Calculated properties

## orthorhombic Cu2CdGeS4
r²SCAN+rVV10 results
static dielectric constant ε_0: 10.1

## InBi in P4/nmm, compare: structure
RPBE results
RPBE equilibrium volume: 32.60 Å³ per atom
ΔE_f (RPBE): 0.002 eV/atom
experiment: volume = 29.88 Å³/atom (diffraction)

## Na3Hg6Sn4F23 in P1
HSE06 results
theoretical VBM–CBM gap: 3.23 eV

## ScRh3B2 in P6/mmm
r2SCAN results
V/N: 12.6 Å³ per atom

## NaMgAlF6 in Imma
r2SCAN results
static dielectric constant ε_0: 5.3

## ZnGe2Se3 in P3m1
derived from a calculation of masses (PBEsol's bands fitted to HSE06's, with spin-orbit coupling) results
limited electron density-of-states effective mass (HSE06): 1.41 m_e

## SrPd2Ag3 in Amm2
r2SCAN results
V/N: 20.2 Å³ per atom

## V2CN in R-3m
r2SCAN results
V/N: 8.8 Å³ per atom

## AgBiTe2 in R-3m, temperature: 300, doping: 20
a relaxation time of 10 fs in r²SCAN with spin-orbit coupling results
doping-optimized n-type power factor at 300 K for a 10 fs scattering time: 19.3 μW/(cm K²)
p-type PF_max (300 K, τ = 10 fs): 51.3 μW/(cm K²)

## Pt2Ge in I4/mmm
PBEsol with the coupling to phonons results
γ: 2.45 mJ/(mol K²)

## Th3C2Te in P-3m1, wavelength: 633, thickness: 10
PBEsol, from the optical spectrum results
free-carrier plasma energy: 3.24 eV

## SrLaCu2O6 in Fm-3m
r2SCAN results
signed spin polarisation of the current (majority +, minority −): 0.0 %
smallest unscreened plasma frequency for any polarisation direction: 4.60 eV
plasma frequency maximized over polarization directions: 4.60 eV
resistivity–MFP product: 16.1 10⁻¹⁶ Ω m²
best-axis resistivity scaling figure of merit ρ_0 × λ: 16.1 10⁻¹⁶ Ω m²
resistivity times electron mean free path along the axis where the product is largest: 16.1 10⁻¹⁶ Ω m²

## LuRh6Ge4 in P-6m2
a learned potential, on slabs that it relaxed and DFT didn't results
⟨γ⟩_Wulff (MLIP-relaxed slabs, not DFT-relaxed): 2.15 J/m^2
relative area of the predominant {hkl} family on the equilibrium crystal shape (ECS), from MLIP-optimized slabs without DFT reoptimization: 49 %
equilibrium morphology flatness from MLFF-optimised slabs without DFT re-optimisation: 1.05
elongation of the Wulff polyhedron based on surface slabs relaxed by a machine-learned force field instead of DFT: 1
sphericity of the equilibrium crystal shape from slabs relaxed with a machine-learning potential rather than DFT: 0.97

## LiThSi in P-62m
r2SCAN results
density ρ: 6.81 g/cm3
decomposition energy (negative if stable): 53 meV per atom
crystal binding energy relative to isolated atoms: 4.54 eV/atom
N(E_F): 0.58 per eV per atom

## Na5MgSnSb in R3m
G0W0 with spin-orbit coupling results
theoretical VBM–CBM gap: 0.51 eV

## Na3As in P63/mmc
HSE06 results
theoretical VBM–CBM gap: 0.78 eV

## ZnAl2SnAs4 in I-4
r2SCAN results
electronic dielectric permittivity ε_el (r2SCAN meta-GGA): 10.32

## YPt2Ga2 in I4/mmm
r2SCAN results
formation energy from the elements: -1.00 eV/atom

## chalcopyrite BeGeN2
r²SCAN, static, by perturbation theory results
static powder d_eff: 3.35 pm/V
largest static nonlinear optical coefficient d for parallel polarisations: 4.58 pm/V

## LiTiO2 in I41/amd
r2SCAN results
V/N: 8.6 Å³ per atom

## CuGa2Si2As5 in C2
r2SCAN results
V/N: 21.4 Å³ per atom

## BaHfTeSe2 in Pnma
derived from perturbation theory for the dielectric response (r²SCAN) results
maximum principal refractive index n_max: 3.36
maximum principal-axis Born charge Z* for Hf: 7.92 e

## LaNiP in P-6m2
r2SCAN results
formation energy from the elements: -1.26 eV/atom

## Rb6Zn2O5 in C2/m
r²SCAN+rVV10 with independent particles and HSE06's gap, at 589 nm results
optical birefringence at λ = 589 nm (provided ħω is below the direct bandgap): 0.106
refractive index at 589 nm (for photon energies below the direct gap): 1.80